DFT results

Q: What does HSE06, corrected for spin-orbit coupling give for Tl4CdI6 (P4/mnc)?
A: The E_form is -0.66 eV/atom.

Task: estimate the OFR2 result for 1T-vanadium(IV) selenide (P-3m1).
Answer: spin moment at the V site 0.95 Bohr magnetons

Task: estimate the PBEsol result for zinc-blende aluminium arsenide (F-43m).
Answer: high-frequency dielectric constant 9.52
In experiments on it, the electronic permittivity is 8.16 (sphalerite, extrapolated to high frequency).

Q: What does MS2 give for dimolybdenum nitride (I4_1/amd)?
A: The bulk elastic modulus is 325 GPa.
In the lab, Mo2N (phase not stated) shows a bulk modulus of 301 GPa.

Q: What does r2SCAN0 give for VAu2 (Cmcm)?
A: The spin moment at the V site is 2.51 Bohr magnetons.

Q: What does LDA give for Mn3Al2Si3O12 (Ia-3d)?
A: The mean atomic volume is 9.4 A^3/atom.
In experiments on it, the volume is 9.79 Å³/atom (261 K, diffraction).

Task: estimate the B3LYP result for β-potassium tetrahydridoborate.
Answer: a-axis lattice constant 4.765 Å and lattice parameter c 6.679 Å
When KBH4 (P42/nmc) is measured, a = 4.684, c = 6.571 Å (low-temperature tetragonal, below 197 K).

Q: What does HSEsol give for corundum-type Mg4Ta2O9 (P-3c1)?
A: The mean atomic volume is 10.6 A^3/atom.
Experiment gives Mg4Ta2O9 (P-3c1) a volume of 10.82 Å³/atom (diffraction).

Task: estimate the HSE06+D3 result for Y2Fe14B (P4_2/mnm).
Answer: a-axis lattice constant 8.750 Å and lattice parameter c 12.067 Å
In experiments on Y2Fe14B (P42/mnm), a = 8.757, c = 12.026 Å (tetragonal).

Task: estimate the rev-vdW-DF2 result for defect chalcopyrite zinc gallium sulfide.
Answer: mean atomic volume 20.9 A^3/atom

Q: What does BLYP give for Sr2Si5N8 (Pmn2_1)?
A: The a-axis lattice constant is 5.796 Å, the lattice constant b is 6.916 Å and the lattice parameter c is 9.477 Å.

Task: estimate the HSEsol result for Ce3Ga3Ge2O10S3 (P-62c).
Answer: mean atomic volume 15.2 A^3/atom

Q: What does vdW-DF2 give for spherocobaltite (cobaltous carbonate) (remark: in its own antiferromagnetic order)?
A: The total magnetic moment per atom is 0.00 μB per atom.

Task: estimate the r2SCAN0 result for ZrSnS3 (Pnma).
Answer: computed band gap 2.54 eV
In experiments on ZrSnS3 (Pnma), the band gap is 1.16 eV (powder, optical measurement).

Task: estimate the r2SCAN result for skutterudite CeRu4Sb12.
Answer: spin moment at the Ce site 1.04 Bohr magnetons

Q: What does revPBE give for rutile iron difluoride?
A: The a-axis lattice constant is 4.796 Å and the lattice parameter c is 3.390 Å.
Experiment gives it a = 4.7, c = 3.3 Å (rutile).

Q: What does vdW-DF3-opt2 give for cubic Laves phase NdPt2?
A: The a-axis lattice constant is 7.748 Å.
Experimentally, it has a = 7.694 Å (diffraction).

Q: What does HSE06 give for BeAl2O4 (Pnma)?
A: The mean atomic volume is 8.1 A^3/atom.
In the lab, BeAl2O4 (Pnma) shows a volume of 8.12 Å³/atom (298 K, diffraction).

Q: What does r2SCAN+U give for LiNiPO4 (Pnma) (remark: without LO-TO splitting)?
A: The ω_max(Γ) is 1139 cm⁻¹.

Q: What does RPBE give for potassium orthotungstate (C2/m)?
A: The a-axis lattice constant is 12.840 Å, the lattice constant b is 6.465 Å, the lattice parameter c is 7.893 Å and the angle β between lattice vectors a and c is 116.10 °.
Measurements on it find a = 12.39, b = 6.105, c = 7.56 Å (crystal structure determination, on the paper's own axes).

Q: What does PBEsol give for ferroelectric LiTaO3 (R3c)?
A: The a-axis lattice constant is 5.141 Å and the lattice parameter c is 13.780 Å.
As measured, it has a = 5.152, c = 13.778 Å (stoichiometric composition).

Task: estimate the LDA result for iron digermanide (I4/mcm).
Answer: a-axis lattice constant 5.746 Å and lattice parameter c 4.845 Å
When it is measured, a = 5.911, c = 4.951 Å (CuAl2 type).

Q: What does HSEsol give for siderite (iron(II) carbonate) (R-3c)?
A: The computed direct gap E_g^dir is 3.51 eV.

Q: What does optB88-vdW give for A15 Nb3Au?
A: The a-axis lattice constant is 5.233 Å.
As measured, it has a = 5.208 Å (diffraction).